DFT results

We ran DFT (PBEsol) on MoSi2-type CuHf2 (space group I4/mmm, tetragonal) (+0.8% biaxial strain in the (001) plane) (remark: without LO-TO splitting) and found that its highest zone-center phonon frequency is 162 cm-1. When Li2PtSb (space group F-43m, cubic) is calculated with DFT (PBE), the elastic constant C44 is 57.04 GPa and the Poisson's ratio (Hill average) is 0.337. We ran PBE+D3 on In2GeSiO7 (space group Cm) (-1% biaxial strain in the (001) plane) and found that its mean electron effective mass is 0.30 m_e. When HfLi2NiS4 (space group P2/m, monoclinic) is calculated with DFT (PBEsol), the lowest optical phonon at the zone centre (negative if imaginary) is -100.9 cm⁻¹. We ran PET-OMAD-S (machine-learned potential) on ordered Sn0.125Si0.875C (space group R3m, rhombohedral) and found that its bulk modulus is 199 GPa. We ran r2SCAN meta-GGA on FeMg3S8 (space group R-3, rhombohedral) (-4.5% biaxial strain in the (11-20) plane, other dimensions held) and found that its calculated smallest direct gap is 1.239 eV. When GaIn5N6 (space group P3m1, trigonal) (+1% uniaxial strain along [0001], other dimensions held) is calculated with HSE06 hybrid DFT, the calculated smallest direct gap is 0.664 eV. We ran HSE06 hybrid DFT on Cr2CuO3 (space group C2/m, monoclinic) and found that its net magnetic moment is 0.2 μB/atom. We ran DFT (PBEsol) on O12Si3Sn2Ti (space group P2, monoclinic) (-1% biaxial strain in the (100) plane) (remark: doubtful) and found that its hole mass (harmonic mean over directions) is 5.950 m_e. When GaGdIn5Pt3 (space group Pmmn, orthorhombic) is calculated with PBE+U, the net magnetic moment is 0.7 μB/atom. When cubic potassium cadmium fluoride is calculated with PBEsol+D3(BJ) (remark: doubtful), the hole mass (harmonic mean over directions) is 0.935 m_e. When MgWO4 (space group Cmcm) is calculated with DFT (PBEsol) (remark: without LO-TO splitting), the highest zone-center phonon frequency is 975 cm-1. As measured, MgWO4 (wolframite, P2/c) has a highest zone-centre phonon of 916.8 cm⁻¹ (single crystal, Raman scattering). We ran PBE+D3(BJ) on cristobalite-type germanium dioxide (space group P41212, tetragonal) (+1.2% biaxial strain in the (001) plane) and found that its volume is 15 Å³/atom. When unstrained GeO2 (P42/mnm) is measured, the volume is 9.20 Å³/atom (diffraction). We ran SevenNet-0 (machine-learned potential) on CHfNNb (space group P4/mmm, tetragonal) (+1% biaxial strain in the (001) plane) and found that its energy relative to the unstrained cell is 4.592 meV/atom and its mean in-plane stress, positive in tension is 6.183 GPa. When ordered NaIn0.5Al0.5Cl3 (space group P4/mmm, tetragonal) is calculated with PET-MAD-S 1.6 (machine-learned potential), the volume is 27 Å³/atom. When beryllium sulfate (space group I-4, tetragonal) (-3% uniaxial strain along [110]) is calculated with MACE-MPA-0 (machine-learned potential), the volume is 12 Å³/atom. Experiment gives unstrained BeSO4 (I-4) a volume of 11.59 Å³/atom (diffraction). When ordered Al1.5Ga0.5O3 (space group Cm, monoclinic) is calculated with HSE06@PBE, the calculated smallest direct gap is 5.679 eV. Experimentally, Al1.5Ga0.5O3 (alloy, R-3c) has a band gap of 7.88 eV (film, XPS energy-loss onset). When Al2CdO6Sn (space group P-3m1, trigonal) (+0.75% biaxial strain in the (0001) plane) is calculated with rev-vdW-DF2, the volume is 12 Å³/atom. We ran PBE+D3(BJ) on BiS4V (space group P2/m, monoclinic) (+1% biaxial strain in the (100) plane) and found that its lattice constant a is 5.217 Å, its lattice constant b is 3.543 Å, its lattice constant c is 6.651 Å, its density is 5.253 g/cm³, its mean distance to the nearest neighbour is 2.424 Å and its shortest distance from S to its first shell of neighbours is 2.333 Å. We ran DFT (PBEsol) on AgCl2Na (space group R-3m, rhombohedral) and found that its static dielectric constant is 9. When ordered Cd0.25Zn0.75Te (space group P-43m, cubic) is calculated with DFT (PBEsol), the volume is 29 Å³/atom. We ran AM05 on ordered In0.2Al0.8N (space group R-3m, rhombohedral) (-0.75% biaxial strain in the (0001) plane) and found that its calculated smallest direct gap is 3.224 eV. As measured, In0.2Al0.8N (alloy, P63mc) has a band gap of 4.44 eV (film, in the basal plane, 300 K, spectroscopic ellipsometry). When ordered K0.5Na1.5Ga3 (space group I4mm, tetragonal) (at 3 GPa) is calculated with PET-OMat-S (machine-learned potential), the volume is 23 Å³/atom. When Al6CoIr3 (space group P3m1, trigonal) is calculated with PET-OMat-S (machine-learned potential), the formation energy is -0.7 eV/atom. When marcasite-type iron diselenide is calculated with PW91, the volume is 17 Å³/atom. As measured, it has a volume of 16.48 Å³/atom (50 K, diffraction). We ran HSE06@PBE on ordered In0.25Ga0.75As (space group P-43m, cubic) and found that its calculated smallest direct gap is 0.789 eV. When In0.25Ga0.75As (alloy, F-43m) is measured, the band gap is 1.18 eV (film, strained on GaAs, optical measurement). We ran PET-OMAD-S (machine-learned potential) on w-BN (space group P63mc) and found that its lowest optical phonon at the zone centre (negative if imaginary) is 446.4 cm⁻¹. When B20 cobalt monosilicide (space group P213, cubic) is calculated with MS2, the volume is 10 Å³/atom. We ran PET-OMat-S (machine-learned potential) on CaHMgN (space group C2, monoclinic) and found that its shear modulus (Hill average) is 50.75 GPa, its Young's modulus (Hill average) is 122.2 GPa, its highest zone-centre vibration of the computed cell is 1022 cm⁻¹, its energy relative to the I-4m2 order is -75.69 meV/atom, its Poisson's ratio (Hill average) is 0.204 and its longitudinal speed of sound in a polycrystal is 7.443 km/s. We ran TPSS on AgAu3O2 (space group R-3m, rhombohedral) (-0.75% biaxial strain in the (0001) plane) and found that its volume is 18 Å³/atom. We ran DFT (PBEsol) on Mo5N8Ti3 (space group Pmm2, orthorhombic) (+3% uniaxial strain along [001], other dimensions held) and found that its calculated band gap is 0.0 eV. We ran MACE-MPA-0 (machine-learned potential) on In2GaB2Sb5 (space group Imm2) and found that its lowest optical phonon at the zone centre (negative if imaginary) is 38.10 cm⁻¹.